Calculated properties

At the TM level, LaTi2Ir2 (I4/mmm, tetragonal) shows a ΔH_f of -0.7 eV atom⁻¹.

According to DFT (PBEsol), L12 TiPd3 has a density of states within about 0.2 eV of the Fermi energy of 0.557 states/eV per atom and a Fermi velocity averaged over the Fermi surface of 2.074 10⁵ m/s.

According to HSE03, Lu6Al2O (Fm-3m) has a bulk modulus of 69 GPa.

At the DFT (PBEsol) level, MnGa4 (Im-3m, cubic) (under biaxial strain of -1% in the (111) plane) shows a density of states within about 0.4 eV of the Fermi energy of 0.415 states/eV per atom, a maximum zone-centre phonon frequency ω_max of the modelled cell of 363.5 cm-1, a largest atomic spin magnetic moment of 1.000 μB, an energy difference ΔE with respect to the unstrained lattice of 2.299 meV/atom and a mean in-plane stress σ_∥ (positive = tensile) of -2.284 GPa. In the lab, MnGa4 (Im-3m) shows an ordered moment of 0.8 μB (for Mn, at 1.5 K, by neutron powder diffraction, on a polycrystal).

At the DFT (PBEsol) level, VAu (Pmma, orthorhombic) shows a calculated band gap of 0.0 eV.

According to PET-MAD-S 1.6 (machine-learned potential), Na2LiRhH6 (P-3m1, trigonal) (under biaxial strain of -0.8% in the (0001) plane) has a mean atomic volume of 11 Å^3/atom.

At the MS1 level, CaZnAgIn (F-43m, cubic) shows a mean atomic volume of 21 Å^3/atom.

At the r2SCAN meta-GGA level, Ti4CoCu3 (P4mm) shows a mean atomic volume of 14 Å^3/atom.

At the BEEF-vdW level, Sr2PtP (Amm2) shows a density of states within about 0.2 eV of the Fermi energy of 0.692 states/eV per atom and a Fermi velocity averaged over the Fermi surface of 2.660 10⁵ m/s.

According to PET-MAD-S 1.6 (machine-learned potential), Pb3SnTe4 (C2/m, monoclinic) has a mean atomic volume of 34 Å^3/atom.

According to r2SCAN meta-GGA, CdS (cadmium sulfide) (P42/mnm, tetragonal) has a lowest Γ-point phonon frequency excluding acoustic modes (imaginary reported as negative) of 16.90 cm-1 and a c-axis lattice thermal conductivity at 300 K of 7.338 W/mK. Measurements on CdS (phase not stated) find a thermal conductivity of 20 W/(m K) (along c, 300 K, impurities at least 1e16 cm-3).

At the r2SCAN meta-GGA level, NbGa3 (I4/mmm, tetragonal) (uniaxial strain ε = +1.6% along [001]) (remark: doubtful) shows a ρ(300 K) of 26 uOhm cm.

According to r2SCAN+SOC, ordered Hf0.5Zr1.5CN (Pmmm, orthorhombic) has a density of states within about 0.2 eV of the Fermi energy of 0.228 states/eV per atom.

According to DD-r2SCANH, SrO2 (strontium peroxide) (Immm, orthorhombic) (uniaxial strain ε = -1% along [100]) has a calculated E_g (direct) of 6.086 eV.

According to BEEF-vdW, BeInAlSe4 (I-4, tetragonal) (remark: without LO-TO splitting) has a top zone-centre optical mode of 457 cm-1.

At the r2SCAN+D3(BJ) level, ordered Sn0.5Ge0.5Se2 (C2/m, monoclinic) (+1.5% (100) biaxial strain, out-of-plane dimension fixed) shows a calculated E_g (direct) of 0.572 eV.